First-principles data

At the DFT-PBEsol level, ordered In₀.₃₇₅Al₀.₆₂₅N [P3m1, #156] (+0.75% shear, axes [1-100] and [0001]) shows a conduction-band effective mass of 0.19 m_0. At the PBE+U level, LiSrEuPb₃ [Fmmm, #69] shows an atomic volume of 31.6 Å3/atom. According to DFT-PBEsol, Tl₂HgBiF₆ [Fm-3m, #225] has a density of states at the Fermi level of 0.278 states/eV per atom. At the DFT-r2SCAN level, Ge3C [C2/m] shows a lowest zone-center optical phonon frequency (negative if imaginary) of 105.2 cm-1. At the DFT-r2SCAN level, trigermanium tetranitride (Ge₃N₄) [P31c, #159] (under biaxial strain of -2.4% in the (0001) plane) shows a lowest zone-center optical phonon frequency (negative if imaginary) of 115.0 cm-1, a mean electronic dielectric constant ε∞ of 4.714, a direction-averaged n(0) of 2.171 and a ne − no of 0.041. Experiment gives unstrained Ge3N4 (Fd-3m) a refractive index of 2.4 (Brillouin scattering combined with laser ultrasonics). At the DFT-PBEsol level, zinc-blende AlP [F-43m] (+1% biaxial strain in the (110) plane, other dimensions held) shows an average nearest-neighbor distance of 2.382 Å, a minimum distance from P to its nearest neighbors of 2.382 Å and a distance from P to its farthest first-shell neighbor of 2.388 Å. At the MACE-MPA-0 (machine-learned potential) level, a two-dimensional crystal of ScSbSTe₂ shows a lowest zone-center optical phonon frequency (negative if imaginary) of 60.49 cm-1. At the DFT-r2SCAN level, AlBNP [P3m1, #156] shows an elastic stiffness c33 of 408.5 GPa, an elastic stiffness c44 of 90.21 GPa, a Poisson's ratio (Voigt–Reuss–Hill average) of 0.210, a longitudinal acoustic velocity (polycrystalline average) of 10.75 km/s, a transverse elastic wave velocity in the polycrystal of 6.517 km/s and a θD from the mean sound velocity of 951.4 K. According to DFT-PBEsol, 10H-zinc(II) sulfide (under uniaxial strain of -1% in the [11-20] direction) has a calculated band gap of 2.07 eV. As measured, unstrained ZnS (phase not stated) has a band gap of 3.6 eV (bulk). According to DFT-PBEsol, strontium titanium oxide (SrTiO₃) [P4mm, #99] has a mean electronic dielectric constant ε∞ of 6.266 and a direction-averaged n(0) of 2.503. As measured, SrTiO3 (Pm-3m) has an electronic permittivity of 6.1 (refractive index squared) and a refractive index of 2.49 (average index, visible). At the HSE06@PBE level, cubic caesium lead bromide [Pm-3m, #221] (under uniaxial strain of -1.2% in the [110] direction) shows a calculated direct band gap of 2.345 eV. At the rev-vdW-DF2 level, rock-salt tin monotelluride shows a ΔHf of -0.31 eV/atom. Experiment gives SnTe (Fm-3m) a formation enthalpy of -61.1 kJ/mol (cubic). At the DFT (LDA) level, γ-GaSe [R3m] shows a calculated band gap of 0.54 eV. Experimentally, it has a band gap of 2.1 eV (Photoluminescence). At the PET-OMat-S (machine-learned potential) level, CoNi3 [P63/mmc] shows an atomic volume of 10.8 Å3/atom. According to DFT (LDA), Sn3Al [P4/mmm] (remark: doubtful: it relaxed to a cell whose proportions differ from the given one's by over 8%) has an average DOS within approximately ±0.2 eV of the Fermi level of 0.509 states/eV per atom and an average band velocity magnitude at EF of 11.54 10⁵ m/s. According to DFT-PBE, Co₂PdNi₄ [R-3m, #166] (+2.4% equibiaxial strain in (0001), other strain components zero) has an average nearest-neighbor distance of 2.507 Å, a minimum distance from Co to its nearest neighbors of 2.481 Å and a distance from Co to its farthest first-shell neighbor of 2.692 Å. According to PBEsol+SOC, sodium iodide (NaI) [Fm-3m, #225] has a direction-averaged hole mass mh (harmonic mean) of 0.653 m_0. At the DFT-PBEsol level, ZrWMo₄N₆ [P3m1, #156] (at 2 gigapascals) shows an average DOS within approximately ±0.4 eV of the Fermi level of 0.410 states/eV per atom. At the SevenNet-0 (machine-learned potential) level, BeGa₂P₂S [P-6m2, #187] shows a lowest zone-center optical phonon frequency (negative if imaginary) of -100.2 cm-1. According to DFT-PBE, a two-dimensional crystal of tantalum(IV) selenide (TaSe₂) has an average DOS within approximately ±0.2 eV of the Fermi level of 0.796 states/eV per atom. According to PET-MAD-S 1.6 (machine-learned potential), Mg₃SeTe₂ [Imm2, #44] (under uniaxial strain of +1.5% in the [100] direction) has a strain energy of 0.754 meV per atom and a uniaxial tensile stress (negative in compression) of 0.526 GPa. According to DFT-PBEsol, SrMg2As2 [P-3m1] has an atomic volume of 24.6 Å3/atom. At the DFT-PBEsol level, Ge3Si3N8 [P-6] shows a calculated band gap of 3.18 eV. At the PET-OMat-S (machine-learned potential) level, IrGe [Pnma, #62] (under biaxial strain of +0.5% in the (001) plane) shows an atomic volume of 16.1 Å3/atom. Experimentally, unstrained IrGe (Pnma) has a volume of 15.37 Å³/atom (diffraction). At the DFT-PBEsol level, tetragonal NbRu (at 3 gigapascals) shows a relative volume variation of -1.119 %. According to HSEsol, a two-dimensional crystal of GeBi₂Te₄ has a calculated band gap of 0.71 eV. At the GFN1-xTB (tight binding) level, 4H-germanium [P6₃/mmc, #194] (+2% equibiaxial strain in (0001), other strain components zero) shows a lowest zone-center optical phonon frequency (negative if imaginary) of 42.41 cm-1. At the DFT-HSE06 level, ordered Zr₀.₅Ti₀.₅O₂ [P2/c, #13] (under biaxial strain of -1% in the (010) plane) shows a calculated direct band gap of 4.428 eV. Experimentally, unstrained Zr0.5Ti0.5O2 (alloy, Pbcn) has a band gap of 3.65 eV (diffuse reflectance at room temperature). According to CHGNet 0.3.0 (machine-learned potential), GST225 (Ge₂Sb₂Te₅) [Cm, #8] has an atomic volume of 31.3 Å3/atom. According to GFN1-xTB (tight binding), SbB₃N₄ [Pmm2, #25] has an atomic volume of 13.4 Å3/atom. According to DFT (LDA), Re₂FeB₂ [P4/mbm, #127] has a calculated band gap of 0.00 eV. According to DFT (LDA), ordered CoSi₀.₅Ge₀.₅ [P4/mmm, #123] (uniaxial ε_[110] = +2%, ε⊥ = 0) has a calculated band gap of 0.00 eV.